DFT results

1. La16Pd15ReSb32 in I-42m: r2SCAN+rVV10 shear modulus 32 GPa, Young's modulus 83 GPa
2. Co2SnZr in P4/mmm: r2SCAN bulk modulus 130 GPa
3. C3Hf2Zr2 in P4/mmm: r2SCAN density 9.45 g/cm³, energy above competing phases 153 meV/atom, cohesive energy 7.54 eV/atom, states at Fermi level 0.23 per eV per atom
4. Co3Fe2 in I4/mmm, O in an interstitial position: r2SCAN (remark: with a doubt in its output) binding energy of one added O atom -0.09 eV
5. Co7In14Zr9 in Fm-3m: r2SCAN+rVV10 largest atomic moment 1.77 μB, magnetisation 0.05 T, size of the spin polarisation at Fermi level 14 %, lead of parallel spins over the best other order 9 meV per magnetic atom
6. Se5SiTh5 in C2/m: r2SCAN bulk modulus 75 GPa
7. orthorhombic magnesium germanium nitride in Pna2_1, neutral N vacancy: r2SCAN change of the net moment by a vacancy 1 μB
8. FeLaO6SrTi in F-43m: r2SCAN+U+rVV10 density 5.92 g/cm³, energy above competing phases 42 meV/atom
9. Hg3BeTe4 in I-42m, (001) surface: r2SCAN+rVV10 surface energy 0.30 J/m²
10. MgNi3Si2 in P63/mmc: r2SCAN formation energy -0.47 eV per atom
11. titanium monosulfide (TiS) in P-6m2: r2SCAN volume 14.8 Å³ per atom [experimental value: TiS (R-3m): volume 14.86 Å³/atom (diffraction)]
12. AlCu2InTe4 in I-4: r2SCAN net magnetic moment 0.00 μB per atom
13. In2IrLi in Fm-3m: r2SCAN formation energy -0.40 eV per atom
14. Ba2Ag2Te3 in C2/m: r2SCAN volume 33.9 Å³ per atom
15. strontium aluminate (SrAl2O4) in Cmcm, (130) surface: r2SCAN surface energy 0.51 J/m²
16. Mg2SiO4 in R-3, no spin: r2SCAN volume 12.4 Å³ per atom [experimental value: Mg2SiO4 (Pnma): volume 10.31 Å³/atom (77 K, diffraction)]
17. Mg4S6Si in Cc: HSE06 calculated band gap 3.81 eV
18. Ba2LaO3 in Immm, C in an interstitial position: r2SCAN binding energy of one added C atom -2.03 eV, volume that one added C atom takes up 20.1 Å³, change of the cell's net moment with one C atom added 0.00 μB
19. (112) Mo2Si surface in I4/mcm: r2SCAN surface energy 2.48 J/m²
20. GaY in Cmcm: r2SCAN largest atomic moment 0.10 μB, magnetisation 0.06 T, size of the spin polarisation at Fermi level 42 %
21. In3KPt in Pnma: r2SCAN+rVV10 shear modulus 21 GPa, Young's modulus 56 GPa
22. (010) CrB-type niobium monoboride surface in Cmcm: r2SCAN (remark: on (010), next to Nb) barrier to splitting adsorbed NH3 in r2SCAN 0.50 eV, energy of NH3's fragments side by side in r2SCAN -2.63 eV, transition-state energy for splitting NH3 in r2SCAN -0.658 eV
23. (101) Nb2Zr surface in I4/mmm: r2SCAN surface energy 1.86 J/m²
24. orpiment (arsenic trisulfide): r2SCAN+D4 formation energy -0.17 eV per atom [experimental value: formation enthalpy -91.61 kJ/mol, or -0.1899 eV/atom (298 K, fluorine bomb calorimetry)]